Computed values

formula & symmetry & case & theory & result & experimental value \\
\hline
Be3Al2Si6O18 & P6/mcc & on the r2SCAN+D4 structure & r²SCAN & optical permittivity ε_opt 2.42 & - \\
delta-YH2 & Fm-3m & - & vdW-DF2 & lattice parameter a 5.287 Å & a = 5.2 Å (fcc (beta phase, fluorite type), 300 K, quoted from earlier experiments) \\